First-principles data

When TaW2CN2 (Amm2) (on the lattice of VW2CN2) is calculated with PBE, the density of states within about 0.2 eV of the Fermi energy is 0.310 states/eV per atom.
When TlSc2P3 (P-6m2, no. 187) is calculated with WC, the density of states within about 0.2 eV of the Fermi energy is 0.307 states/eV per atom.
We ran PBE+D3(BJ) on InP and found that its VRH Poisson's ratio is 0.292, its Vickers hardness (empirical model) is 4.744 GPa, its polycrystalline longitudinal elastic wave velocity vl is 4.757 km/s, its transverse sound velocity vt of the polycrystalline aggregate is 2.576 km/s and its elastic-constant Debye temperature TD is 290.5 K. In the lab, it shows a Poisson's ratio of 0.37 (zincblende, single crystal, 300 K, stress and strain within (111) plane, derived from measured elastic constants, ultrasound velocity), a nanoindentation hardness of 6.41 GPa, a longitudinal speed of sound of 5.13 km/s (zincblende, 300 K), a transverse speed of sound of 3.1 km/s and a Debye temperature of 321 K (zincblende, 0 K).
We ran PBEsol on TiWSi2 (Imm2, no. 44) (under uniaxial strain of -1% in the [001] direction) and found that its density of states within about 0.2 eV of the Fermi energy is 0.360 states/eV per atom, its ⟨vF⟩ is 5.335 10⁵ m/s, its strain energy per atom is 0.924 meV/atom and its uniaxial stress (+ tensile, − compressive) is -1.802 GPa.